Calculated properties

rigid-ion Morse (force field) predicts that Mg2TiSiO6 (space group R3) (at 9 GPa) has a volume of 9.5 Å³/atom.
DFT-PBEsol gives orthorhombic ZrTi2VSi4 (space group Pmmm) (pressure: 5 GPa) a volume of 14.2 Å³/atom.
PBE+D3(BJ) gives rhombohedral AuAlI4 (space group R-3m) a volume of 31.0 Å³/atom.
MACE-MPA-0 (machine-learned potential) gives Ta6WGe7 (space group C2/m) a volume of 17.7 Å³/atom.
DFT-PBE gives rhombohedral HfVMoC2 (space group R3m) a volume of 12.2 Å³/atom.
Experimentally, MgAuSn (F-43m) has a volume of 21.95 Å³/atom (diffraction). PET-OMat-S (machine-learned potential) gives half-Heusler MgAuSn (space group F-43m) a volume of 23.1 Å³/atom.
PBEsol+D3(BJ) gives orthorhombic In2AlN3 (space group Cmc2_1) a volume of 13.5 Å³/atom.
Experiment gives unstrained NaAlSi (P4/nmm) a volume of 21.03 Å³/atom (diffraction). DFT-r2SCAN gives tetragonal NaAlSi (space group P4/nmm) (under uniaxial strain of +1.5% in the [001] direction) a volume of 20.9 Å³/atom.
As measured, unstrained CoFe (Pm-3m) has a volume of 11.66 Å³/atom (diffraction). DFT-PBEsol predicts that orthorhombic CoFe (space group Cmm2) ((010) plane strained biaxially by +4.5%) has a volume of 11.4 Å³/atom.
PET-MAD-S 1.6+D3(BJ) (machine-learned potential) gives tetragonal ordered In0.5Al0.5Sb (space group P-4m2) (under uniaxial strain of +1.6% in the [001] direction) a volume of 31.7 Å³/atom.
DFT-PBE gives cubic Mn4Ga6Al7Ge4 (space group F-43m) a volume of 15.9 Å³/atom.
DFT-PBE predicts that rhombohedral Ni2AsI (space group R3m) (pressure: 2 GPa) has a volume of 20.9 Å³/atom.